| Compound | Space group | System | Method | Remark | Result | measured |
|---|---|---|---|---|---|---|
| CsYHgBr6 | P312 | - | PBEsol | - | lowest zone-centre optic mode frequency (negative when imaginary) 23.68 cm⁻¹; average ε∞ 3.346; direction-averaged n(0) 1.829; birefringence n∥ − n⊥ relative to the optic axis -0.197 | - |
| Pb2Sn2ZnTe5 | P3m1 | - | r²SCAN+SOC | - | hole conductivity effective mass (directional harmonic mean) 0.242 m_e | - |
| Ti4PtCu | Cmmm | - | HSE06 | - | DOS within ~0.4 eV of EF 0.545 states/eV per atom | - |
| LaPdSn | P-62m, No. 189 | uniaxial [11-20] strain of +1.5% | r2SCAN | - | volume 24.2 A^3/atom | - |
| Hf4Al2CN | P-3m1, No. 164 | - | r2SCAN | - | enthalpy of formation -0.98 eV per atom | - |
| In2GaAlP3Sb | Cm, No. 8 | +2% (001) biaxial strain | r2SCAN | - | lowest zone-centre optic mode frequency (negative when imaginary) 63.91 cm⁻¹ | - |
| Sr4SbBiO | I4mm, No. 107 | - | PBEsol | without LO-TO splitting | highest Γ-point phonon frequency 279 cm⁻¹ | - |
| LiYTeSe | R3m, No. 160 | - | r2SCAN | - | enthalpy of formation -1.74 eV per atom | - |
| gamma-TiCu | P4/nmm, No. 129 | -2.4% (100) biaxial strain | PBEsol | - | volume 13.6 A^3/atom | unstrained TiCu (P4/nmm): volume = 14.22 Å³/atom (diffraction) |
| AgPt3 | Pmmm, No. 47 | at the lattice parameters of RhPt3 | vdW-DF-C09 | - | calculated band-gap energy 0.00 eV | - |
| Ni2B | P-62m, No. 189 | - | MACE-MPA-0 (machine-learned potential) | - | elastic stiffness coefficient c44 158.9 GPa; VRH Poisson's ratio 0.357; longitudinal wave velocity of the polycrystalline aggregate 6.440 km s⁻¹; aggregate shear-wave velocity VS 3.033 km s⁻¹; θD^el 490.5 K | - |
| K2InBiCl6 | R3, No. 146 | - | r2SCAN | - | volume 34.0 A^3/atom | - |
| Zr2GeS5Te | Cm, No. 8 | - | r²SCAN+rVV10 | - | frequency of the highest optical mode at Γ in the computed cell 372.3 cm⁻¹; ΔH_mix relative to Ge3S5Te (P31m) and Zr3S5Te (P31m) 41.08 meV per atom | - |
| cubic perovskite CaSnO3 | Pm-3m, No. 221 | - | PBEsol | - | G_VRH 87.77 GPa; Hill Young's modulus EH 223.0 GPa; elastic stiffness coefficient c11 321.1 GPa; elastic stiffness coefficient c12 82.22 GPa; elastic stiffness coefficient c44 71.28 GPa | CaSnO3 (Pnma): shear modulus = 89.3 GPa (powder, ultrasonic interferometry) |
| Hf2Mn3Fe | R-3m | +2% uniaxial strain along [0001], other dimensions held | PBEsol | without LO-TO splitting | highest Γ-point phonon frequency 324 cm⁻¹ | - |
| CsRbAu2Te2Se4 | C2, No. 5 | - | r²SCAN+D3(BJ)-ATM | - | hole conductivity effective mass (directional harmonic mean) 0.741 m_e; ΔH_mix relative to CsAuTeSe2 (C2/c) and RbAuTeSe2 (C2/c) 3.509 meV per atom | - |